Computed values

compound, symmetry, system, measured, method, volume per atom [A^3/atom]
ScWN3, C2/m, -, -, DFT-PBEsol, 12.7
Co₄LiGaGe₂, P4/mmm, -, -, DFT-PBEsol, 11.2
TiPdGe, P6̄2m, uniaxial strain ∥ [0001]: +1.6%, "unstrained TiPdGe (P-62m): volume = 15.52 Å³/atom (293 K, diffraction)", DFT-HSE06, 15.5
Cd₅Zn₂S₆Se, R3m, uniaxial strain ∥ [0001]: -3%, -, Stillinger-Weber (force field), 23.4
H8N2ClF, F-43m, at 2.5 GPa, -, DFT-r2SCAN, 7.2
Cd₃In, Pm3̄m, (001) plane strained biaxially by +0.8%, -, DFT-r2SCAN, 22.8
Ti₂Ta₅, R3̄m, -, -, DFT-PBEsol, 17.3
Ti₅Pt, Cmmm, uniaxial strain ∥ [010]: +1%, -, DFT-PBEsol, 15.9